DFT results

| Crystal | Space group | System | Method | Remark | Result | measured |
|---|---|---|---|---|---|---|
| GaAl<sub>6</sub>P<sub>7</sub> | R3m | uniaxial [1-100] strain of +1% | GFN1-xTB (tight binding) | - | strain energy 0.665 meV per atom; σ (uniaxial, tension positive) 0.989 GPa | - |
| CdI2-type MgBr2 | P-3m1 | - | LDA | without LO-TO splitting | maximum zone-center phonon frequency (no LO-TO splitting) 310 cm⁻¹ | - |
| ordered SnS<sub>0.5</sub>Se<sub>1.5</sub> | - | isolated sheet, in the W<sub>2</sub>SSe<sub>3</sub> lattice | r²SCAN | doubtful: a control may not isolate what it is meant to, or may not be quite as described | DOS within ~0.2 eV of E<sub>F</sub> 0.444 states/eV per atom | - |
| ordered NiGe<sub>0.125</sub>Si<sub>0.875</sub> | Pm | (100)-plane biaxial strain: -3% | LDA | - | DOS within ~0.4 eV of E<sub>F</sub> 0.272 states/eV per atom | - |
| SnSi<sub>6</sub>Ge<sub>7</sub> | C2 | (100)-plane biaxial strain: +0.5% | PET-OMAD-S (machine-learned potential) | - | strain energy 0.415 meV per atom; average in-plane stress (tensile positive) 0.601 GPa | - |
| TlI | - | isolated sheet | r²SCAN | - | average electron effective mass 0.26 m_0 | - |
| Mo<sub>2</sub>C | Pbcn | pressure: 7.5 GPa | CHGNet 0.3.0 (machine-learned potential) | without LO-TO splitting | maximum zone-center phonon frequency (no LO-TO splitting) 634 cm⁻¹ | - |
| CuAlO<sub>2</sub> | R-3m | in the CuCrO<sub>2</sub> lattice | GGA-PBE | doubtful | harmonic mean of the directional hole effective masses 2.761 m_0 | unstrained CuAlO2 (delafossite 3R, R-3m): hole mass 0.6 m_e (single crystal, in the basal plane, 300 K, ARPES) |
| AgIn | P4/mmm | - | revPBE+D3(BJ) | - | DOS within ~0.2 eV of E<sub>F</sub> 0.339 states/eV per atom; ⟨v<sub>F</sub>⟩ 11.66 10⁵ m/s | - |
| ScAlP<sub>2</sub> | P3m1 | - | PET-OMAD-S (machine-learned potential) | - | mean atomic volume 22.9 A^3/atom | - |
| Y<sub>3</sub>Sc<sub>2</sub>Al<sub>2</sub>N<sub>7</sub> | R3m | (0001)-plane biaxial strain: -1.5% | GGA-PBE | - | calculated direct band gap 0.805 eV | - |
| Be<sub>2</sub>SnSiN<sub>4</sub> | I-4 | - | LDA | - | calculated energy band gap 3.12 eV | - |